[vdW-DF-C09] AlAs2Ga3P2 in Cm, No. 8: ΔH_f = -0.38 eV atom⁻¹
[r2SCAN] B2 AlRu, -4.5% [001] uniaxial strain: lowest zone-center optical phonon frequency (negative if imaginary) = 326.8 cm^-1
[PBEsol] Al8BaZr in C2/m, No. 12: V/N = 20.4 Å³/atom
[rev-vdW-DF2] Cl2CrGaS2 in Pmm2, No. 25: ρ = 3.507 g/cm³, mean nearest-neighbour distance = 2.389 Å, cell parameter a = 3.448 Å, unit-cell parameter b = 4.840 Å, unit cell dimension c = 7.285 Å, average distance from the Cl site to its 2 nearest neighbors = 2.385 Å
[PBEsol] Li9P2N in R-3m, +3% biaxial strain in the (10-10) plane: m_e* = 0.39 m₀
[PBE+D4] BiSb in Fm-3m, No. 225: Fermi-surface average of v_F = 7.261 10⁵ m/s, structural energy difference relative to the P2/m form = 10.65 meV atom⁻¹
[LDA] Al3N4Y in Cmmm, No. 65, (001) in-plane biaxial strain of -1.5%: calculated E_g (direct) = 1.547 eV
[PBE+rVV10L] rock-salt InN in Fm-3m, No. 225, input structure: Cmcm, No. 63 (remark: doubtful: it includes the strain energy of another functional's geometry): energy relative to zinc blende = 161.0 meV atom⁻¹
[PET-OMat-S (machine-learned potential)] ClCr2Sb in R-3m, No. 166: ΔH_f = 0.05 eV atom⁻¹
[PBE] GeO8SiZr2 in Cmm2, No. 35: ρ = 5.213 g/cm³, mean nearest-neighbour distance = 1.890 Å, cell parameter a = 6.507 Å, unit-cell parameter b = 6.558 Å, unit cell dimension c = 6.138 Å, average distance from the Zr site to its 6 nearest neighbors = 2.099 Å
[rSCAN] BiPb in Pm-3m, No. 221: density of states N(E) averaged over approximately E_F ± 0.2 eV = 0.578 states/eV per atom, Fermi-surface average of v_F = 11.66 10⁵ m/s
[PET-OMat-S (machine-learned potential)] AsGeRu6 in R-3m, No. 166: V/N = 14.3 Å³/atom
[PBE0@PBE] KSrCO3F in P-6m2, +3% biaxial strain in the (11-20) plane: calculated bandgap = 6.44 eV; vs experimental value: unstrained KSrCO3F (P-6m2): optical gap 6.36 eV (single crystal, UV transmission cut-off wavelength)
[PBEsol] ordered In0.75Ga0.25P in Amm2, No. 38, (001) biaxial strain, ε_∥ = +1.5%, ε_⊥ = 0: m_e* = 0.05 m₀
[r2SCAN+D3(BJ)] Mo2SSe3 in P3m1, -1% biaxial strain in the (0001) plane: directional harmonic mean hole mass ⟨1/m_h*⟩⁻¹ = 0.947 m₀, total energy per atom referenced to zero strain = 3.361 meV atom⁻¹, mean in-plane stress σ_∥ (positive = tensile) = -2.554 GPa
[PBEsol] N2NbTi in P2/m, No. 10: density of states N(E) averaged over approximately E_F ± 0.4 eV = 0.414 states/eV per atom